DFT results

Compound  Space group  Functional  Average volume per atom [Å³/atom]  experiment
In2PSb  R3m  PET-OMat-S (machine-learned potential)  31  -
SnGeSi$_{4}$  Imm2  PET-OMat-S (machine-learned potential)  23  -
InTe  R3m  PET-OMat-S+D3(BJ) (machine-learned potential)  35  InTe (Fm-3m): volume = 29.22 Å³/atom (diffraction)
InCo$_{4}$Fe$_{3}$  Pmmm  PBEsol  12  -